monoclinic Cu2SiS3 (Cc), +1.2% uniaxial strain along [001] / DFT-LDA / computed Eg: 1.08 eV [experiment: unstrained Cu2SiS3 (Cc): band gap = 2.56 eV (powder)]
Ta8ZrNb (P-1) / MACE-MPA-0 (machine-learned potential) / bulk modulus: 167 GPa
K₂AgSbO₄ (I4̄), -1% biaxial strain in the (001) plane / r2SCAN meta-GGA (remark: without LO-TO splitting) / top zone-centre optical mode: 702 cm^-1
SrMgC4 (Cmmm) / PET-MAD-S 1.6 (machine-learned potential) / atomic volume: 16.9 Å³/atom
SnMo₂S₅Se (Cm), -2% biaxial strain in the (001) plane / r2SCAN+rVV10 / atomic volume: 20.3 Å³/atom
TiW6Ga (Amm2) / r2SCAN+SOC (remark: doubtful: the average over energy may be far from the value at the Fermi level itself, and can even change the other way) / density of states within about 0.2 eV of the Fermi energy: 0.534 states/eV per atom
Ga₂Sb (P6₃/mmc), +2.4% uniaxial strain along [0001], other dimensions held / DFT (PBEsol) / density of states within about 0.2 eV of the Fermi energy: 0.400 states/eV per atom / uniaxial normal stress (compression negative): 1.913 GPa
CsNaPdH₂ (I4mm) / M11-L (remark: doubtful: the gap is so narrow that the bands may be inverted) / hole effective mass (harmonic mean over directions): 1.194 m_0
β1-Cu₃Al (Fm3̄m), +1% uniaxial strain along [001] / EAM (force field) / atomic volume: 13.2 Å³/atom
Bi₅SbO₈S (P1) / DFT (PBEsol) / static εr: 36.8
Zr₄Fe₄AlGa (C2/m) / OFR2 / ΔHf: -0.31 eV atom⁻¹
Ca2ZrSnN4 (P2/m) / MACE-MPA-0 (machine-learned potential) / bulk modulus: 149 GPa
Cr₂In (I4/mmm) / vdW-DF3-opt1 / density of states within about 0.2 eV of the Fermi energy: 0.892 states/eV per atom / mean Fermi velocity ⟨vF⟩: 2.937 10⁵ m/s
Mo2Ru3Ni (P-6m2) / DFT (PBEsol) (remark: without LO-TO splitting) / top zone-centre optical mode: 255 cm^-1
Ti₄Pt₄In₂BiSb (I4̄) / AM05 / computed Eg: 0.68 eV
Sc₂CuSi₂ (P4/mbm) / PET-OMAD-S (machine-learned potential) / ΔHf: -0.75 eV atom⁻¹
Na₂MgGeSe₄ (I4̄), at 1 GPa / HSE06 hybrid DFT (remark: without LO-TO splitting) / top zone-centre optical mode: 316 cm^-1
face-centered cubic gold, +3% biaxial strain in the (111) plane, other dimensions held / r2SCAN meta-GGA / bulk resistivity at room temperature: 4.8 μΩ·cm [experiment: unstrained Au (fcc, Fm-3m): resistivity = 2.35 μΩ cm (293 K)]
W₃MoS₃Se₅ (P3m1), +1% biaxial strain in the (0001) plane / r2SCAN+D3(BJ) / atomic volume: 19.8 Å³/atom
Zn₄S₂SeTe (I4̄2m) / Stillinger-Weber (force field) / atomic volume: 22.8 Å³/atom
CaMgZn₂Al (I4̄m2) / HSE06 hybrid DFT (remark: without LO-TO splitting) / top zone-centre optical mode: 261 cm^-1
TiCuAl₂ (R3m) / optB86b-vdW / density of states within about 0.2 eV of the Fermi energy: 0.429 states/eV per atom
delta′-niobium(III) nitride, -1.5% uniaxial strain along [1-100] / HSE06 hybrid DFT / lowest optical phonon frequency at Γ (imaginary shown as negative): 176.5 cm^-1
ordered LiSe₀.₇₅S₀.₂₅ (P3m1), +3.6% shear strain between [0001] and [11-20] / DFT (PBEsol) (remark: without LO-TO splitting) / top zone-centre optical mode: 343 cm^-1